DFT results

Mg-Co-Ga compound MgCoGa2 [Cmcm]
functional: r²SCAN
mass density: 6.09 g/cm^3
energy above the convex hull of competing phases: 76 meV/atom
cohesive energy of the solid: 3.17 eV atom⁻¹
N(E_F): 0.52 per eV per atom

CuCo4GaO8 [F-43m], neutral O vacancy
functional: r²SCAN
change in net magnetic moment per vacancy: 0.00 μB

InBe15Si16As32 [I-4]
functional: r²SCANh
net magnetic moment μ: 0.00 μB per atom

Ga15RuGe4Sb8Te4 [Cm]
functional: r²SCAN+rVV10
ΔE_f: -0.15 eV atom⁻¹

K4P3 [Cmcm]
functional: r²SCAN
volume per atom: 30.0 Å³/atom
observed: volume 29.86 Å³/atom (diffraction)

Ir-Pd compound Ir2Pd3 [R-3m]
functional: r²SCAN
shear elastic modulus: 100 GPa
Young's modulus E: 264 GPa

Ce-Ni-Pb compound CeNiPb [F-43m], (100)-oriented surface, no spin
functional: r²SCAN
remark: may be polar
surface energy: 1.15 J/m^2

indium osmium vanadium oxide (In12OsV3O28) [Imm2]
functional: HSE
calculated bandgap energy: 1.79 eV